DFT results

When scandium silver hafnium sulfide (ScAgHfS₄) [Imma] (lattice parameters set to ScAgTiS₄ values) is calculated with r2SCAN, the calculated minimum direct band gap is 0.645 eV.
We ran HSE06 on ordered Cs₀.₅Rb₀.₅LiHgS₂ [Cmm2] and found that its calculated minimum direct band gap is 3.733 eV.
When HfSi₅C₆ [R3] (biaxially strained by +1.5% in the (0001) plane) is calculated with GW (G0W0@PBE), the calculated minimum direct band gap is 2.880 eV.
In the lab, unstrained LaAlO3 (R-3c) shows a band gap of 5.6 eV (single crystal, optical measurement). When rhombohedral perovskite lanthanum aluminate (+1.6% axial strain along [0001] at fixed cross-section) is calculated with HSE06, the calculated minimum direct band gap is 5.388 eV.
We ran PBEsol on yttrium scandium indium nitride (YScIn₂N₄) [C2/m] (biaxially strained by +1.2% in the (001) plane) and found that its calculated minimum direct band gap is 1.874 eV.
When Ag₂InBS₄ [I4̄] (biaxially strained by +3% in the (001) plane) is calculated with QSGW, the calculated minimum direct band gap is 2.835 eV.
We ran HSE06 on InGaBAs₃ [Cm] and found that its calculated minimum direct band gap is 0.971 eV and its orientationally averaged effective hole mass (harmonic average) is 0.136 m₀.
In experiments on unstrained LaZnPO (P4/nmm), the band gap is 1.5 eV (approximate). We ran mTASK on LaZnPO [R3̄m] ([112̄0] axis strained uniaxially by -4.5%) and found that its calculated minimum direct band gap is 1.983 eV.
When Ca₃BSbO₃ [P6₃/mmc] is calculated with r2SCAN, the calculated minimum direct band gap is 2.831 eV.
When Al₃PSb₂ [Pmm2] (lattice parameters set to Ga₃PSb₂ values) is calculated with mBJ, the calculated minimum direct band gap is 1.088 eV.
When indium gallium phosphide (In₂GaP₃) [I4̄m2] (at a pressure of 8 GPa) is calculated with GW (G0W0@r2SCAN), the calculated minimum direct band gap is 2.167 eV.
When Ba₂ZrS₂Se₂ [I4/mmm] is calculated with PBEsol0, the calculated minimum direct band gap is 1.786 eV.
When CuAu-ordered Ga₀.₅Al₀.₅N ([100], [001] shear strain component = +3.38%) is calculated with AM05, the calculated minimum direct band gap is 2.768 eV.
We ran r2SCAN on Ge₂N₂O [Cmc2₁] ([010] axis strained uniaxially by -1%) and found that its calculated minimum direct band gap is 3.552 eV.
We ran SCAN0 on AlBN₂ [R3m] (at a pressure of 3 GPa) and found that its calculated minimum direct band gap is 6.520 eV.
When MgLa2TiO6 [C2/m] (-1.2% uniaxial strain along [001]) is calculated with r2SCAN, the calculated minimum direct band gap is 3.856 eV.
We ran PBEsol on Ag2TlBiI4Br2 [P1] and found that its calculated minimum direct band gap is 1.997 eV.
We ran HSE06 on lithium cadmium arsenide (LiCdAs) [P6₃mc] and found that its calculated minimum direct band gap is 0.444 eV.
We ran CAM-B3LYP on Ca₂OTe [P4/nmm] and found that its calculated minimum direct band gap is 5.627 eV.
We ran HSE06 on Ge3S2Se [Cmcm] and found that its calculated minimum direct band gap is 0.598 eV.
Measurements on SrAl4O7 (C2/c) find an optical gap of 5.11 eV (powder, doped with 15% Dy3+, combustion synthesis, UV absorption). When SrAl₄O₇ (strontium dialuminate) [C2/c] ([010] axis strained uniaxially by +2%) is calculated with DD-r2SCANH, the calculated minimum direct band gap is 7.588 eV.
Measurements on unstrained MgSiP2 (chalcopyrite, I-42d) find a band gap of 2.34 eV (UV-vis-NIR transmittance). We ran DD-r2SCANH on chalcopyrite magnesium silicon phosphide [I4̄2d] ([001] axis strained uniaxially by -1.5%) and found that its calculated minimum direct band gap is 2.060 eV.
We ran mBJ on BeCdGeS₃O [P1] (biaxially strained by -2% in the (010) plane) and found that its calculated minimum direct band gap is 3.413 eV.
When Sb₃AsS₂Se₄ [Cm] is calculated with rVV10, the calculated minimum direct band gap is 0.261 eV.
When indium gallium scandium nitride (InGaSc₄N₆) [Cm] is calculated with LDA, the calculated minimum direct band gap is 1.515 eV.
We ran HSE06 on calcium aluminum selenide (CaAl₂Se₄) [I4̄2m] and found that its calculated minimum direct band gap is 2.958 eV.
When ordered CaS₀.₅Se₀.₅ [P4/mmm] is calculated with HSE06, the calculated minimum direct band gap is 3.213 eV.
When sodium zinc gallium oxide (NaZn₂GaO₄) [I4̄2m] (+2% biaxial strain in (110), no Poisson relaxation) is calculated with r2SCAN, the calculated minimum direct band gap is 2.031 eV.
As measured, unstrained ZnGeN2 (Pna21) has a band gap of 3.2 eV (powder, diffuse reflectance at room temperature). We ran PBEsol on chalcopyrite zinc germanium nitride (biaxially strained by -1% in the (001) plane) and found that its calculated minimum direct band gap is 1.682 eV.
We ran PBEsol+U on zinc yttrium selenide (ZnY₄Se₇) [Cm] and found that its calculated minimum direct band gap is 1.055 eV.
When Al₆P₂AsSb₃ [P3m1] is calculated with HSE06, the calculated minimum direct band gap is 0.883 eV and the orientationally averaged effective hole mass (harmonic average) is 0.329 m₀.
When niobium ruthenium arsenide (NbRuAs) [F4̄3m] (lattice parameters set to NbRuSb values) is calculated with HSE06, the calculated minimum direct band gap is 2.221 eV.